| Formula | Space group | System | Method | Remark | Result | measured |
|---|---|---|---|---|---|---|
| CuAu I | - | - | EAM (force field) | doubtful: it relaxed to a cell whose proportions differ from the given one's by over 8% | atomic volume 14.1 Å³/atom | volume = 14.39 Å³/atom (diffraction) |
| NbTaFeO6 | Cm | moments aligned ↑↑↓ | DFT (r2SCAN) | - | largest local magnetic moment (spin contribution) 3.644 μ_B; energy referenced to the calculation started from parallel spins 3.303 meV per Fe atom | - |
| ordered ZnSe0.25Te0.5S0.25 | Cm | ε_[001] = +1.6%, uniaxial | optB88-vdW | - | atomic volume 25.3 Å³/atom | - |
| Sc2Sn3N4 | P-3m1 | - | SevenNet-0 (machine-learned potential) | - | lowest ω_opt(Γ) (< 0 if imaginary) -68.88 cm-1 | - |
| CdPbAs2 | I-42d | - | optB88-vdW | - | heat of formation 0.00 eV atom⁻¹ | - |
| Ga2CaSr2As4 | C2/m | under biaxial strain of -2.4% in the (001) plane | hybrid DFT (HSE06) | - | calculated band-gap energy 0.46 eV | - |
| Pt2HfNbTe8 | C2/m | - | rVV10 | - | heat of formation -0.42 eV atom⁻¹ | - |
| ordered Cs0.5K0.5Te0.5Se0.5 | P3m1 | ε_[11-20] = +2.4%, uniaxial | mTASK | - | calculated lowest direct bandgap 2.290 eV | - |